{"formula": "NiSi₃P₄", "sg": "I-42m, #121", "case": "biaxial ε∥ = +1%, (001) plane", "measured": "unstrained NiSi3P4 (I-42m): thermal conductivity 10 W/(m K) (polycrystal, 300 K, PPMS thermal transport option)", "xc": "DFT-PBEsol", "frequency of the lowest Γ-point optical mode (negative values denote imaginary frequencies) [cm^-1]": 129.9, "average lattice thermal conductivity at 300 K [W m-1 K-1]": 35.27, "in-plane (⊥ c) lattice thermal conductivity at 300 K [W m-1 K-1]": 36.76, "κL,c(300 K) [W m-1 K-1]": 32.30, "mean κ_lat of the monoisotopic crystal at T = 300 K [W m-1 K-1]": 36.50}
{"formula": "PbPtSeTe", "sg": "R3m, #160", "xc": "DFT (LDA)", "frequency of the lowest Γ-point optical mode (negative values denote imaginary frequencies) [cm^-1]": 33.38}
{"formula": "perovskite cesium calcium fluoride", "case": "at 6 GPa", "xc": "GW (G0W0@PBE)", "computed VBM–CBM gap [eV]": 11.05}
{"formula": "antifluorite Na2Se", "sg": "Fm-3m", "case": "at 2 GPa", "xc": "DFT-PBE", "conduction-band effective mass [m_e]": 0.24}
{"formula": "ordered Hf₀.₅Ti₀.₅N", "sg": "P-6m2, #187", "xc": "PET-OMAD-S (machine-learned potential)", "remark": "without LO-TO splitting", "ω_max(Γ) [cm^-1]": 680}
{"formula": "HfTi₂N₃", "sg": "P-3m1, #164", "case": "fixed HfZr₂N₃ cell", "xc": "DFT-PBEsol", "ρ × λ parallel to the c axis [10⁻¹⁶ Ω m²]": 11.90}
{"formula": "CaIn₂", "sg": "P6₃/mmc, #194", "xc": "DFT-PBEsol", "E_f [eV atom⁻¹]": -0.51}
{"formula": "BaCdF₄", "sg": "P4/mmm, #123", "xc": "PET-OMAD-S (machine-learned potential)", "volume [A^3/atom]": 16.0}
{"formula": "NaTlO₂", "sg": "R-3m, #166", "case": "biaxial ε∥ = -1%, (0001) plane", "xc": "DFT-PBEsol", "computed VBM–CBM gap [eV]": 0.67}
{"formula": "Ga", "sg": "Cmce", "case": "+5.4% shear strain between [010] and [001]", "xc": "DFT (LDA)", "DOS within ~0.2 eV of EF [states/eV per atom]": 0.214, "average band velocity magnitude at EF [10⁵ m/s]": 7.926, "E(ε) − E(0) [meV atom⁻¹]": 7.624, "shearing stress (τ) [GPa]": 2.444}
{"formula": "calcium selenide", "sg": "Fm-3m, #225", "case": "fixed PbSe cell", "measured": "unstrained CaSe (Fm-3m): highest zone-centre phonon 168 cm⁻¹ (single crystal, infrared reflection)", "xc": "DFT-PBEsol", "remark": "without LO-TO splitting", "ω_max(Γ) [cm^-1]": 137}
{"formula": "BeZnS2", "sg": "P-4m2", "case": "-1.2% uniaxial strain along [001]", "xc": "DFT-PBEsol", "remark": "doubtful", "conduction-band effective mass [m_e]": 0.40}
{"formula": "Pb2CdTe3", "sg": "P-3m1", "xc": "DFT-PBEsol", "bulk modulus B [GPa]": 48}
{"formula": "BeHgS2", "sg": "R3m", "case": "+2.4% uniaxial strain along [0001]", "xc": "LAK", "conduction-band effective mass [m_e]": 0.18}
{"formula": "BaZn", "sg": "Pm-3m", "xc": "DFT (LDA)", "volume [A^3/atom]": 29.8}
{"formula": "AlCu₃", "sg": "Pmmm, #47", "xc": "DFT-PBEsol", "DOS within ~0.2 eV of EF [states/eV per atom]": 0.284, "average band velocity magnitude at EF [10⁵ m/s]": 10.12, "Drude plasma energy ħω_p averaged over directions [eV]": 8.501, "⟨ρλ⟩ (orientational average) [10⁻¹⁶ Ω m²]": 7.440}
{"formula": "B3 zinc oxide", "case": "-2% strain applied along the [001] axis", "measured": "unstrained ZnO (P63mc): volume 11.90 Å³/atom (293 K, diffraction)", "xc": "Tersoff (force field)", "volume [A^3/atom]": 11.7}
{"formula": "antifluorite lithium selenide", "case": "at 4 GPa", "measured": "Li2Se (Fm-3m) at ambient pressure: volume 18.05 Å³/atom (diffraction)", "xc": "PET-OMat-S+D3(BJ) (machine-learned potential)", "volume [A^3/atom]": 15.3}
{"formula": "NiAgIr₂", "sg": "P4/mmm, #123", "xc": "DFT-PBEsol", "frequency of the lowest Γ-point optical mode (negative values denote imaginary frequencies) [cm^-1]": 110.7, "phonon contribution to the basal-plane electrical resistivity at 300 K [μΩ·cm]": 13.17, "ρc (phonon-limited, 300 K) [μΩ·cm]": 16.27, "electron-phonon coupling parameter": 0.531, "electron mean free path (EMFP) at 300 K [nm]": 4.210}
{"formula": "WCSi", "sg": "I4mm, #107", "xc": "revPBE", "E_f [eV atom⁻¹]": 0.47}
{"formula": "L10 PdCd", "measured": "a = 3.032, c = 3.623 Å (296 K, powder XRD)", "xc": "DFT-r2SCAN", "lattice parameter along the a axis [Å]": 3.039, "c [Å]": 3.693, "mass density [g cm⁻³]": 10.65, "avg. NN distance rNN [Å]": 2.833}
{"formula": "tin dioxide", "sg": "P-3m1, #164", "measured": "SnO2 (P42/mnm): band gap 3.6 eV (bulk)", "xc": "PBE+D3(BJ)", "remark": "doubtful", "computed lowest direct bandgap [eV]": 1.824}
{"formula": "ordered Si₀.₅Ge₀.₂₅Sn₀.₂₅", "sg": "P-4m2, #115", "case": "biaxial ε∥ = -1.5%, (001) plane", "xc": "DFT-PBE", "remark": "doubtful: the gap is so narrow that the bands may be crossed or inverted", "computed lowest direct bandgap [eV]": 0.237}
{"formula": "AlBPSb", "sg": "P3m1", "case": "+0.8% uniaxial strain along [0001]", "xc": "DFT-r2SCAN", "computed VBM–CBM gap [eV]": 0.83}
{"formula": "NbSiAs", "sg": "P4/nmm, #129", "xc": "DFT (LDA)", "DOS within ~0.2 eV of EF [states/eV per atom]": 0.231}
{"formula": "TiRu₂", "sg": "I4/mcm, #140", "xc": "DFT-r2SCAN", "remark": "doubtful: it includes the strain energy of another functional's geometry", "E_f [eV atom⁻¹]": 0.07}
{"formula": "PtAlCu₂", "sg": "I-4m2, #119", "xc": "DFT-r2SCAN", "frequency of the lowest Γ-point optical mode (negative values denote imaginary frequencies) [cm^-1]": 110.4}
{"formula": "ZrTaSi₂", "sg": "P4/mmm, #123", "xc": "MACE-MPA-0 (machine-learned potential)", "G_VRH [GPa]": 75.09, "E_Hill [GPa]": 188.9, "elastic tensor component C11 [GPa]": 230.5, "elastic tensor component C12 [GPa]": 148.5, "elastic tensor component C13 [GPa]": 10.70, "elastic tensor component C33 [GPa]": 368.1}
{"formula": "gallium phosphide", "case": "biaxial ε∥ = -1.2%, (001) plane", "measured": "unstrained GaP (F-43m): volume 20.24 Å³/atom (diffraction)", "xc": "PET-OMAD-S (machine-learned potential)", "volume [A^3/atom]": 19.8}
{"formula": "wurtzite silver iodide", "case": "at 4 GPa", "measured": "AgI (iodargyrite, P63mc) at ambient pressure: density 5.69 g/cm³ (measured specific gravity); AgI (wurtzite, P63mc) at ambient pressure: a = 4.58, c = 7.494 Å (298 K)", "xc": "DFT-PBEsol", "lattice parameter along the a axis [Å]": 4.406, "c [Å]": 7.275, "mass density [g cm⁻³]": 6.375, "avg. NN distance rNN [Å]": 2.703, "minimum first-shell distance around Ag [Å]": 2.703, "longest Ag–neighbour distance in the first coordination sphere [Å]": 2.710}
{"formula": "Ga₃P₂As", "sg": "P3m1, #156", "case": "fixed In₃P₂As cell", "xc": "PBE0", "computed lowest direct bandgap [eV]": 0.524}
{"formula": "Hf2WCN2", "sg": "P3m1", "xc": "PW91", "DOS within ~0.2 eV of EF [states/eV per atom]": 0.501}